Calculated properties

* Ta₄Mn [I4/m], same cell size and shape as Ta₄Mo: AM05 calculated bandgap 0.00 eV
* InB2As3 [P63mc]: MN15-L calculated bandgap 0.00 eV
* PtTa₂Te₆ [C2/m], at 0.5 GPa: HSE06+D3(BJ) calculated bandgap 0.00 eV
* Cu2CdGeS4 [Fmm2]: hybrid DFT (HSE06) calculated bandgap 1.72 eV [experiment: Cu2CdGeS4 (orthorhombic wurtzite-like, Pmn21): band gap = 2.05 eV (quoted from earlier experiment)]
* La₄RhAg₃ [Pmm2], under biaxial strain of -2.25% in the (100) plane, other dimensions fixed: DFT (r2SCAN) calculated bandgap 0.00 eV
* MoFeIr₂ [P4/mmm]: r2SCAN+SOC calculated bandgap 0.00 eV
* orthorhombic SrSnO₃ [Pnma], [001], [010] shear strain component = +5.4%: DFT-PBEsol calculated bandgap 1.97 eV [experiment: unstrained SrSnO3 (Pnma): band gap = 4.1 eV]
* β-tetrathiafulvalene (C₆H₄S₄), at 1.5 GPa: SCAN calculated bandgap 1.81 eV
* La₃Ni₂S₆ [I4/mmm]: hybrid DFT (HSE06) calculated bandgap 0.00 eV
* CdIn₂SiO₆ [R3], uniaxially strained by +4.5% along [0001], zero transverse strain: rMS-RPBEl calculated bandgap 1.34 eV
* In₂Al₄As₅Sb [P3m1], at 8 GPa: B3PW91 calculated bandgap 1.64 eV
* HfTiAg [P4/mmm]: DFT (r2SCAN) calculated bandgap 0.00 eV
* hexagonal WSi₂ [P6₂22], uniaxial strain ε = +1% along [0001]: hybrid DFT (HSE06) calculated bandgap 0.52 eV [experiment: WSi2 (hexagonal, P6222): band gap = 0.4 eV (film, thermal gap from intrinsic region above 800 K, metastable phase, sheet resistivity vs temperature)]
* NiHf [P31m]: N12-SX calculated bandgap 0.00 eV
* ordered Ge₀.₇₅Si₀.₂₅ [C2/m], uniaxial strain ε = +1.5% along [100]: HSE06@PBE calculated bandgap 0.85 eV
* C₁₀O₁₀Tc₂ [C2/c]: HSE12s calculated bandgap 3.68 eV
* Cs₂SrTe₂ [Ibam]: AM05 calculated bandgap 2.08 eV
* MgVN2 [R-3m], spins alternating (0001) planes: HISS (remark: doubtful) calculated bandgap 1.78 eV
* ZnGa₃AsTe₄ [P1]: r2SCANh calculated bandgap 1.59 eV
* ordered Mg₀.₂₅Zn₀.₇₅Se₀.₂₅Te₀.₇₅ [R3m]: hybrid DFT (HSE06) calculated bandgap 2.38 eV
* CsO₂Cl [Cmcm], under biaxial strain of +3% in the (100) plane, other dimensions fixed: hybrid DFT (HSE06) calculated bandgap 4.40 eV
* Co₆Zn₂CdSi₃ [Cmmm]: HISS calculated bandgap 0.00 eV
* Ge₅MgSe₄Te₂ [Pmm2]: DFT-PBEsol calculated bandgap 0.00 eV
* YTiAu6 [P1]: WC calculated bandgap 0.00 eV